Calculated properties

chalcopyrite CdSiAs2 (space group I-42d), +2% biaxial strain in the (100) plane / mBEEF / volume: 24 Å³ per atom
orthorhombic K$_{5}$H$_{4}$Cl (space group Immm) / r²SCAN / volume: 25 Å³ per atom
InN (space group F-43m) / LDA / volume: 15 Å³ per atom [observed: InN (P63mc): volume 15.39 Å³/atom (diffraction)]
cubic CuGaC$_{4}$P$_{4}$ (space group P$\bar{4}$3m) / LDA / volume: 28 Å³ per atom
rhombohedral ordered Sn$_{0.25}$Ge$_{0.75}$O$_{2}$ (space group R$\bar{3}$) / HISS / volume: 9 Å³ per atom
irarsite (IrAsS) (space group P2$_{1}$3) / r²SCAN / volume: 16 Å³ per atom
trigonal arsenic(III) selenide (As$_{2}$Se$_{3}$) (space group P$\bar{3}$m1), at 4 gigapascals / LDA / volume: 21 Å³ per atom [observed: As2Se3 (P21/c) at ambient pressure: volume 25.62 Å³/atom (diffraction)]
orthorhombic AlRuGa (space group Cmcm) / MACE-MPA-0 (machine-learned potential) / volume: 14 Å³ per atom
B1 chromium monocarbide, ε$_{biax}$ = -0.8% in the (110) plane / LDA (remark: doubtful) / volume: 8 Å³ per atom
trigonal actinium(III) oxide (Ac$_{2}$O$_{3}$) (space group P$\bar{3}$m1) / PBEsol+SOC / volume: 18 Å³ per atom [observed: volume 18.16 Å³/atom (diffraction)]
MgCdHgZnO4 (space group Cm) / PBEsol+D3(BJ) / volume: 14 Å³ per atom
CdHgBe4S6 (space group P3m1) / PET-OMat-S (machine-learned potential) / volume: 18 Å³ per atom